Simulation summary

## InS (No. 166)
rVV10 results
volume: 27.5 Å³ per atom
observed: InS (Pnnm): volume 23.29 Å³/atom (diffraction)